Simulation summary

Crystal & Space group & Case & Functional & Remark & Volume [Å³ per atom] & lab value \\
\hline
In4B2N5As & P3m1 & - & r2SCAN+rVV10 & - & 13.8 & - \\
Y2Sc2InN5 & C2 & - & r2SCAN meta-GGA & - & 13.0 & - \\
SrRuFeO6 & P-31c & (0001) plane strained biaxially by -3% & CHGNet 0.3.0 (machine-learned potential) & - & 13.4 & - \\
NbCu2 & Fd-3m & - & r2SCAN-L & doubtful: the cell isn't fully relaxed & 13.8 & - \\
BaSrCo4O8 & P-31m & - & PET-OMat-S (machine-learned potential) & not the ground state & 15.0 & - \\
ordered Ga0.125Al0.875As & Pmm2 & - & GFN1-xTB (tight binding) & - & 22.0 & - \\
YIn3N4 & Pm-3m & - & r2SCAN meta-GGA & - & 13.2 & - \\
C2H6N10O2 & P-1 & (001) plane strained biaxially by -1% & rVV10 & - & 8.6 & unstrained C2H6N10O2 (P-1): volume 8.73 Å³/atom (153 K, diffraction) \\
ordered Sb2S0.5Se2.5 & C2/m & - & r2SCAN meta-GGA & - & 29.1 & - \\
Sc6BC & P2/m & (001) plane strained biaxially by -1.6% & r2SCAN meta-GGA & - & 20.1 & - \\
C6H8N10O10 & P-1 & (001) plane strained biaxially by +0.5% & rVV10 & - & 10.0 & unstrained C6H8N10O10 (P-1): volume 10.11 Å³/atom (173 K, diffraction) \\
InAl5AsSb5 & P3m1 & - & MACE-MPA-0 (machine-learned potential) & - & 29.7 & - \\
CoNi5Cu10 & Cmmm & - & MACE-MPA-0 (machine-learned potential) & - & 11.6 & - \\
B11 TiAu & P4/nmm & - & vdW-DF & - & 17.9 & TiAu (Pm-3m): volume 17.23 Å³/atom (diffraction) \\
Co4NiCu3 & R-3m & (10-10) plane strained biaxially by -0.5% & PET-OMat-S (machine-learned potential) & - & 11.1 & - \\
SrCaPd2Al4Si2 & C2 & (100) plane strained biaxially by +1.2% & HSE06 hybrid DFT & - & 19.3 & - \\
RhGe4 & P3121 & - & r2SCAN meta-GGA & - & 17.5 & - \\
RhSn2 & I4/mcm & - & DFT (PBEsol) & - & 19.4 & volume 19.37 Å³/atom (diffraction) \\
Ru4O5 & Cmcm & - & r2SCAN meta-GGA & - & 10.5 & - \\
Zr3STe5 & P3m1 & - & r2SCAN+D3(BJ) & - & 29.4 & - \\
Mn2Zr2CSi2 & I4/mmm & - & r2SCAN meta-GGA & doubtful & 14.9 & - \\
ordered Fe3Sn0.5Si0.5 & P4/mmm & ferromagnetic configuration & DFT (PBEsol) & - & 11.8 & - \\
C18H8N4O2 & C2/m & -2% uniaxial deformation along [100] & r2SCAN+D3(BJ) & - & 9.5 & unstrained C18H8N4O2 (C2/m): volume 10.04 Å³/atom (296 K, diffraction) \\
TaWIrPt5 & Amm2 & - & r2SCAN+rVV10 & - & 15.2 & - \\